Calculated properties

According to HSE06@PBE, monoclinic Cs2ClBr [C2/m] (ε_biax = +1.6% in the (001) plane, all other strains zero) has a computed direct band gap of 5.470 eV.
At the GW (G₀W₀@PBE) level, 3C-carborundum [F-43m] shows a computed direct band gap of 5.608 eV. In the lab, it shows a smallest direct gap of 5.8 eV (3C, X5v-X1c critical point transition, assigned with band calculation, reflectivity).
At the GFN1-xTB (tight binding) level, hexagonal MoWS2Se2 [P-6m2] (-0.5% [1-100] uniaxial strain) (remark: doubtful: it relaxed to a cell whose proportions differ from the given one's by over 8%) shows a computed direct band gap of 0.541 eV. When MoWS2Se2 (alloy, P63/mmc) is measured, the optical gap is 1.74 eV (nanostructure, UV-Vis absorbance).
According to PBE, NaCl-type barium monoselenide has a computed direct band gap of 2.160 eV. Measurements on BaSe (Fm-3m) find a smallest direct gap of 3.66 eV (NaCl type, single crystal, 2 K, direct gap at X point).
According to HSE06@PBE, hexagonal lithium indate (LiInO2) [P-6m2] has a computed direct band gap of 2.338 eV.
According to r2SCAN, orthorhombic Hf2BaCaO6 [Amm2] (lattice fixed to that of CaPbHf2O6) has a computed direct band gap of 4.426 eV.
At the PBE level, CuAu-type GaInP2 shows a computed direct band gap of 0.757 eV. When Ga0.5In0.5P (alloy, F-43m) is measured, the band gap is 1.9 eV (298 K, direct, random alloy (disordered Ga/In)).
At the HSE06 level, zinc-blende aluminium phosphide [F-43m] (ε_biax = +1% in the (110) plane, all other strains zero) shows a computed direct band gap of 3.981 eV. As measured, unstrained AlP (F-43m) has a smallest direct gap of 3.6 eV (298 K, at zone centre).
According to PBE, AlB5N6 [Cm] (+2.4% biaxial strain in the (001) plane, other dimensions held) has a computed direct band gap of 5.571 eV.
According to HSE06@PBE, CaCl2-type calcium dibromide [Pnnm] (-1% [010] uniaxial strain) has a computed direct band gap of 5.971 eV.
At the HSE06@PBE level, antipolar orthorhombic hafnium dioxide (under biaxial strain of +0.8% in the (001) plane) shows a computed direct band gap of 5.854 eV. When unstrained HfO2 (phase not stated) is measured, the smallest direct gap is 5.9 eV.
At the PBE level, tetragonal HfAl2MgO6 [P4/mmm] (under 6 GPa pressure) shows a computed direct band gap of 3.020 eV.
According to HSE06, trigonal Zr4HfS5Se5 [P3m1] has a computed direct band gap of 1.501 eV.
At the PBEsol level, tetragonal TiSnPb2O6 [P4/mmm] shows a computed direct band gap of 1.803 eV.
According to GW (G₀W₀@PBE), trigonal MoWSSe3 [P3m1] has a computed direct band gap of 1.833 eV.
According to HSE06, a 2D form of BaSb2Te4 (lattice fixed to that of PbSb2Te4) has a computed direct band gap of 1.727 eV.
At the GW (G₀W₀@PBE) level, rock-salt calcia [Fm-3m] shows a computed direct band gap of 6.343 eV. Experiment gives CaO (Fm-3m) a smallest direct gap of 7.08 eV (assigned to Γ though others put the least direct gap at X, at an unstated temperature).
At the GW (G₀W₀@PBE) level, HfTiZr2O8 [P-42m] (+3% uniaxial strain along [001], other dimensions held) shows a computed direct band gap of 4.890 eV.
At the HSE06 level, rhombohedral Hg3Cu6As4S12 [R3] (+1.5% uniaxial deformation along [0001], cell otherwise fixed) shows a computed direct band gap of 1.126 eV.
According to PBE0, orthorhombic AlInPAs [Pmm2] (under biaxial strain of +2.4% in the (001) plane) has a computed direct band gap of 2.176 eV.
According to HSE06, a 2D form of molybdenum trisulphide (MoS3) (strained -0.5% along both in-plane axes) (remark: doubtful: the cell may not be fully relaxed) has a computed direct band gap of 1.513 eV.
At the HSE06 level, rock-salt rubidium fluoride shows a computed direct band gap of 7.408 eV. Experiment gives RbF (Fm-3m) a band gap of 10.3 eV (NaCl structure).
At the GW (G₀W₀@PBE) level, trigonal AlGaAsSb [P3m1] shows a computed direct band gap of 0.773 eV.
At the LDA level, monoclinic SnSSe [P21/m] (under biaxial strain of -1.6% in the (100) plane) shows a computed direct band gap of 0.618 eV.
According to HSE06@PBE, rhombohedral InAlGa2O6 [R3] (ε_biax = -3% in the (0001) plane, all other strains zero) has a computed direct band gap of 4.650 eV.
At the PBE0@PBE level, cubic hafnium oxysulfide (HfOS) [P213] (under biaxial strain of +0.75% in the (001) plane) shows a computed direct band gap of 5.574 eV.
According to mBJ, Cd3Zn2S3Se2 [R3m] (-3% uniaxial strain along [1-100]) has a computed direct band gap of 2.525 eV.
According to PBE, CsK2ScV2O8 [P-3m1] (-3% uniaxial strain along [11-20]) has a computed direct band gap of 3.180 eV.
According to LAK, a 2D form of W2SSe3 has a computed direct band gap of 1.905 eV.
At the HSE06@PBE level, trigonal Al2GaPAs2 [P3m1] (under 1 GPa pressure) shows a computed direct band gap of 2.292 eV.
According to PBE0, monoclinic Nb4Ag2O11 [C2/m] has a computed direct band gap of 3.844 eV. Experimentally, Nb4Ag2O11 (R3c) has a smallest direct gap of 3.3 eV (powder, UV-visible diffuse reflectance).
According to r2SCAN, FeSi-type osmium monosilicide [P213] has a computed direct band gap of 0.705 eV. In the lab, it shows a band gap of 0.34 eV (direct).